## MgMn2Hg2Te5 [Imm2]
PBEsol results
average volume per atom: 32.5 A^3/atom

## Ca5MgTe5S [Cm], +0.75% isotropic strain within the (100) plane
HSE06 results
average volume per atom: 30.3 A^3/atom

## CdCrSi4O10 [P4/ncc]
r2SCAN results
average volume per atom: 12.7 A^3/atom

## ZrVFe3Co [R3m]
PBEsol results
remark: doubtful
average volume per atom: 12.4 A^3/atom

## chalcopyrite ZnGeAs2 [I-42d]
N12 results
average volume per atom: 22.3 A^3/atom
measured: volume = 22.40 Å³/atom (diffraction)

## HgSb2SeSCl2 [Cm]
PET-OMat-S (machine-learned potential) results
remark: doubtful: it relaxed to a cell whose proportions differ from the given one's by over 8%
average volume per atom: 31.6 A^3/atom

## antiperovskite FeCo3N, +2.4% axial strain in the [110] direction
LDA results
average volume per atom: 9.9 A^3/atom

## BaCuSeF [P4/nmm]
r2SCAN+D3(BJ) results
average volume per atom: 20.0 A^3/atom